Computed values

1. WTiC2 (space group Pmm2): PET-MAD-S 1.6 (machine-learned potential) formation energy -0.36 eV per atom
2. ZnGeN2 (space group P3m1): vdW-DF-cx formation energy -0.26 eV per atom
3. HfNbCN (space group P3m1): DFT-PBE (remark: doubtful: it includes the strain energy of another functional's geometry) formation energy -1.05 eV per atom
4. VW2Ge3Si3 (space group I4mm): optB88-vdW formation energy -0.04 eV per atom
5. NbMnGe (space group P-62m): vdW-DF-cx (remark: doubtful: it includes the strain energy of another functional's geometry) formation energy -0.35 eV per atom
6. AlB3P4 (space group P-6m2): PBE+D3 formation energy 0.39 eV per atom
7. ordered Hg0.2Zn0.8S (space group I-4m2): DFT (LDA) formation energy -0.80 eV per atom
8. RhFe (space group Cmmm): DFT (LDA) formation energy 0.21 eV per atom
9. Pb5In3 (space group P3m1): PET-OMat-S (machine-learned potential) formation energy 0.01 eV per atom
10. beta-Si3N4, relaxed from P63/m: PBE+D3 (remark: doubtful: it includes the strain energy of another functional's geometry) formation energy -1.23 eV per atom [measured: formation enthalpy -828 kJ/mol, or -1.226 eV/atom (powder, 298.15 K, fluorine combustion calorimetry)]
11. ordered Hf0.25Zr0.75N (space group P4/mmm): MACE-MPA-0 (machine-learned potential) formation energy -1.76 eV per atom
12. In5Bi (space group R-3m): DFT-PBEsol (remark: doubtful: it includes the strain energy of another functional's geometry) formation energy 0.11 eV per atom